First-principles data

Calculations on ordered Ga0.75Al0.25As [R3m] (uniaxial strain ∥ [1-100]: -1%) with PET-MAD-S 1.6 (machine-learned potential) yield a volume per atom of 23 Å3/atom. With PET-OMat-S+D3(BJ) (machine-learned potential), we obtain for Ga3PAs2 [P6_3mc] a volume per atom of 22 Å3/atom. When unstrained AuSn4 (Aea2) is measured, the volume is 24.84 Å³/atom (diffraction). Calculations on AuSn4 [Ccce] (uniaxial strain ∥ [001]: -1.2%) with PET-OMAD-S (machine-learned potential) yield a volume per atom of 25 Å3/atom. With PET-OMat-S (machine-learned potential), we obtain for Ag2MnSn [Fm-3m] a volume per atom of 19 Å3/atom. In experiments on TaC (Fm-3m), the volume is 11.04 Å³/atom (diffraction). With GGA-PBEsol, we obtain for rock-salt tantalum monocarbide a volume per atom of 11 Å3/atom. Experimentally, WN (P-6m2) has a volume of 10.23 Å³/atom (diffraction). With rev-vdW-DF2, we obtain for delta-WN [P-6m2] a volume per atom of 10 Å3/atom. With GGA-PBEsol, we obtain for W5Mo2 [Fmmm] (uniaxial strain ∥ [010]: +2.4%) a volume per atom of 16 Å3/atom. With GGA-PBEsol, we obtain for NiCr2S4 [Fd-3m] (remark: doubtful) a volume per atom of 16 Å3/atom. Calculations on InB4As5 [R3m] with GFN1-xTB (tight binding) yield a volume per atom of 15 Å3/atom. In experiments on TiS2 (C2/m), the volume is 39.12 Å³/atom (diffraction). Calculations on TiS2 [P63mc] with PBE+D3(BJ) yield a volume per atom of 18 Å3/atom. Calculations on ordered In0.5Sc0.5N [P3m1] (biaxially strained by -1% in the (0001) plane) with GGA-PBEsol yield a volume per atom of 15 Å3/atom. Calculations on CrTaS4 [Cmmm] with GGA-PBEsol yield a volume per atom of 18 Å3/atom. With Tersoff (force field), we obtain for Si3Ge5 [Pmm2] (-1.5% biaxial strain in the (100) plane) a volume per atom of 21 Å3/atom. Calculations on ScIn2N3 [P3m1] with DFT-LDA yield a volume per atom of 15 Å3/atom. With GGA-PBEsol, we obtain for FePtNi2 [Pmm2] (uniaxial strain ∥ [100]: -0.75%) a volume per atom of 12 Å3/atom. When Nb (Im-3m) is measured, the volume is 18.07 Å³/atom (diffraction). Calculations on Nb (niobium metal) with MACE-MPA-0 (machine-learned potential) yield a volume per atom of 18 Å3/atom.